{"formula": "zinc-blende GaBi", "sg": "F-43m", "xc": "PBE+D3", "Poisson's ratio (Hill average)": 0.278, "longitudinal speed of sound in a polycrystal [km/s]": 3.135, "transverse speed of sound in a polycrystal [km/s]": 1.740, "elastic Debye temperature [K]": 180.0}
{"formula": "WTiO₄", "sg": "Cmmm", "xc": "PET-OMat-S (machine-learned potential)", "remark": "doubtful: it relaxed to a cell whose proportions differ from the given one's by over 8%", "lowest optical phonon at the zone centre (negative if imaginary) [cm⁻¹]": -244.1}
{"formula": "In₂BN₃", "sg": "P6₃mc", "xc": "PBEsol", "mean electron mass [electron masses]": 0.08}
{"formula": "AlTiGeN", "sg": "P6̄m2", "case": "pressurized to 1.5 GPa", "xc": "LDA", "volume [Å³ per atom]": 15.0}
{"formula": "CdSn₂CuO₄", "sg": "P4mm", "xc": "rev-vdW-DF2", "energy of formation [eV per atom]": -1.00}
{"formula": "IrCoNiSi6", "sg": "Imm2", "xc": "MACE-MPA-0 (machine-learned potential)", "shear modulus (Hill average) [GPa]": 45.35, "Young's modulus (Hill average) [GPa]": 125.0}
{"formula": "TaNbV₃Mn", "sg": "R3m", "case": "+1% biaxial strain parallel to (0001)", "xc": "PBE", "density of states within about 0.2 eV of the Fermi level [states/eV per atom]": 0.513, "energy relative to the unstrained cell [meV/atom]": 2.390, "mean in-plane stress, positive in tension [GPa]": 2.756}
{"formula": "scandium orthoaluminate", "sg": "C2/m", "xc": "LDA", "remark": "doubtful", "hole mass (harmonic mean over directions) [m_e]": 2.239}
{"formula": "Ca₂Hg₂CTe", "sg": "P6̄", "xc": "PET-OMat-S (machine-learned potential)", "volume [Å³ per atom]": 24.5}
{"formula": "Li₂ZrTeO₆", "sg": "R3", "xc": "PBE", "energy of formation [eV per atom]": -2.13}
{"formula": "Li₂In₂SiGe₃O₁₂", "sg": "P1", "xc": "PBE0", "calculated band gap [eV]": 5.14}
{"formula": "MoReS₄", "case": "two-dimensional crystal, +0.8% in-plane biaxial strain", "xc": "PBE", "density of states within about 0.2 eV of the Fermi level [states/eV per atom]": 0.585, "energy relative to the unstrained cell [meV/atom]": 1.023, "mean in-plane stress, positive in tension [N/m]": 0.662}
{"formula": "RuCuAl₄", "sg": "P4/nmm", "xc": "PET-OMat-S (machine-learned potential)", "volume [Å³ per atom]": 16.5}
{"formula": "Zn₆B₂C₃O₃", "sg": "Pmm2", "case": "pressurized to 12 GPa", "xc": "PBE", "longest distance from C to its first shell of neighbours [Å]": 2.438, "change in volume [%]": -13.91}
{"formula": "C15 ScAl₂", "xc": "PBEsol", "density of states within about 0.2 eV of the Fermi level [states/eV per atom]": 0.615}
{"formula": "Pb2ZrTiO6", "sg": "P4mm", "lab value": "PbZr0.5Ti0.5O3 (tetragonal perovskite, mainly c-axis oriented, slight rhombohedral content, P4mm): static permittivity 250 (film, along c, 300 K, LCR meter)", "xc": "PBE", "static permittivity": 78.7}
{"formula": "Ni₄CuAl₅", "sg": "P4/m", "xc": "SevenNet-0 (machine-learned potential)", "remark": "without LO-TO splitting", "top optical phonon [cm⁻¹]": 314}
{"formula": "CoNi₂Ge₆", "sg": "Immm", "xc": "vdW-DF-cx", "remark": "doubtful: it includes the strain energy of another functional's geometry", "energy of formation [eV per atom]": -0.14}
{"formula": "ordered Si₀.₅Ge₀.₅", "sg": "P6₃/mmc", "xc": "PBEsol", "longitudinal speed of sound in a polycrystal [km/s]": 5.002, "transverse speed of sound in a polycrystal [km/s]": 2.434, "elastic Debye temperature [K]": 312.8}
{"formula": "LiRhPtBi", "sg": "F4̄3m", "case": "pressurized to 9 GPa", "xc": "rSCAN", "mean Fermi velocity [10⁵ m/s]": 3.503}
{"formula": "VHfTaC₃", "sg": "P3m1", "xc": "PBE", "density of states within about 0.4 eV of the Fermi level [states/eV per atom]": 0.336}
{"formula": "SbB₃N₄", "sg": "Imm2", "xc": "r²SCAN+D3(BJ)", "density of states within about 0.2 eV of the Fermi level [states/eV per atom]": 0.204}
{"formula": "ordered NaCl₀.₇₅Br₀.₂₅", "sg": "Pmmm", "xc": "LDA", "mean electron mass [electron masses]": 0.33}
{"formula": "PtTe2", "sg": "P-3m1", "lab value": "formation enthalpy -14 kcal/mol, or -0.202 eV/atom (298 K)", "xc": "optB88-vdW", "remark": "doubtful: it relaxed to a cell whose proportions differ from the given one's by over 8%", "energy of formation [eV per atom]": -0.30}
{"formula": "Mg₂LiPd", "sg": "Fm3̄m", "xc": "WC", "energy of formation [eV per atom]": -0.46}
{"formula": "BiGa₂AlP₄", "sg": "Pm", "xc": "GFN1-xTB (tight binding)", "lowest optical phonon at the zone centre (negative if imaginary) [cm⁻¹]": 54.26}
{"formula": "MoGeSi", "sg": "Cmcm", "case": "+1% biaxial strain parallel to (010)", "xc": "PBE", "energy relative to the unstrained cell [meV/atom]": 3.521, "mean in-plane stress, positive in tension [GPa]": 3.994}
{"formula": "SrCaTi2O6", "sg": "P4/mmm", "xc": "PW91", "mean electron mass [electron masses]": 0.52}
{"formula": "ordered Sn₀.₇₅Si₀.₂₅C", "sg": "P4̄3m", "case": "(001) in-plane biaxial strain of +1.5%, no out-of-plane cell relaxation", "xc": "HSE06@PBE", "calculated band gap [eV]": 2.30}
{"formula": "FeCo₂Pt", "sg": "Pmmm", "xc": "LDA", "density of states within about 0.2 eV of the Fermi level [states/eV per atom]": 1.127, "mean Fermi velocity [10⁵ m/s]": 2.790, "spin polarisation near the Fermi level [%]": -38.89, "largest spin moment on one atom [μB]": 2.486}
{"formula": "Cs₂FeAsI", "sg": "Ima2", "xc": "PET-OMat-S (machine-learned potential)", "remark": "doubtful: it relaxed to a cell whose proportions differ from the given one's by over 8%; without LO-TO splitting", "top optical phonon [cm⁻¹]": 256}
{"formula": "GeC4Si3", "sg": "P3m1", "case": "at 20 GPa", "xc": "PBE", "lattice constant a [Å]": 3.042, "lattice constant c [Å]": 10.22, "density [g/cm³]": 4.155, "mean distance to the nearest neighbour [Å]": 1.789, "shortest distance from Si to its first shell of neighbours [Å]": 1.830, "longest distance from Si to its first shell of neighbours [Å]": 1.871}